Calculated properties

ordered Ga0.75Al0.25N (Cm, No. 8)
functional: PBE
volume: 11.5 Å³ per atom

GeYSb3Te7 (P3m1, No. 156)
functional: LDA
volume: 30.5 Å³ per atom

RhCu (Pmmn, No. 59)
functional: PBE
volume: 13.3 Å³ per atom

thiospinel CoNi2S4 (Fd-3m, No. 227)
functional: r²SCAN
volume: 14.5 Å³ per atom

Cs2PdI6 (I4/mmm, No. 139), biaxially strained by +0.5% in the (001) plane
functional: WC
volume: 39.5 Å³ per atom

Ta2WC3 (Immm, No. 71)
functional: PBEsol
volume: 10.7 Å³ per atom

MgCdZn2Te4 (Cm, No. 8), biaxially strained by +0.75% in the (001) plane
functional: PET-OMAD-S (machine-learned potential)
volume: 31.0 Å³ per atom

Sn2Ge3SSe4 (Cm, No. 8), biaxially strained by -0.5% in the (001) plane
functional: PBEsol
volume: 23.1 Å³ per atom

Ta3WC4 (C2/m, No. 12), biaxially strained by -3% in the (001) plane
functional: PET-OMAD-S (machine-learned potential)
volume: 10.4 Å³ per atom

thortveitite-type Mn2V2O7, uniaxial strain ε = -2.4% along [010]
functional: PBE
volume: 12.6 Å³ per atom
measured: unstrained Mn2V2O7 (C2/m): volume = 12.85 Å³/atom (diffraction)

Mg2YVO6 (Cc, No. 9)
functional: PBE
volume: 12.7 Å³ per atom

Cs2Cd2Br3F3 (R-3m, No. 166)
functional: SevenNet-0 (machine-learned potential)
volume: 26.9 Å³ per atom

Hf3ZrTa2N6 (C2, No. 5), uniaxial strain ε = -1.2% along [001]
functional: PBE
volume: 11.3 Å³ per atom

Cs3Bi (Fm-3m, No. 225), external pressure of 2 GPa
functional: r2SCAN+D3(BJ)-ATM
volume: 43.8 Å³ per atom

ordered W0.5Mo0.5Si2 (P2, No. 3)
functional: PBEsol
volume: 13.3 Å³ per atom

NiFe (I41/amd, No. 141)
functional: MACE-MPA-0 (machine-learned potential)
volume: 11.5 Å³ per atom
measured: NiFe (P4/mmm): volume = 11.49 Å³/atom (diffraction)

LaScBiAlO6 (R3, No. 146), uniaxial strain ε = -3.6% along [1-100]
functional: PBE
volume: 13.2 Å³ per atom

Ta2O5 (Cmmm, No. 65), biaxially strained by +1% in the (100) plane
functional: optB88-vdW
volume: 14.0 Å³ per atom
measured: unstrained Ta2O5 (Pmmm): volume = 12.73 Å³/atom (diffraction)

Ta3Ge5 (P4/mmm)
functional: PBEsol
volume: 16.5 Å³ per atom

Pt3ZnO6 (Cmmm)
functional: r²SCAN
volume: 11.3 Å³ per atom

SiO2 (P6322, No. 182), biaxially strained by +0.75% in the (11-20) plane
functional: r²SCAN
volume: 15.9 Å³ per atom
measured: unstrained SiO2 (P3121): volume = 12.56 Å³/atom (diffraction)

Ti2RuAl3 (I-4m2, No. 119), biaxially strained by +2.4% in the (001) plane
functional: PET-OMat-S (machine-learned potential)
volume: 16.0 Å³ per atom

KYNiO3 (Imm2, No. 44)
functional: r²SCAN
volume: 12.9 Å³ per atom

CdZn2O3 (P63mc, No. 186)
functional: PBEsol
volume: 13.2 Å³ per atom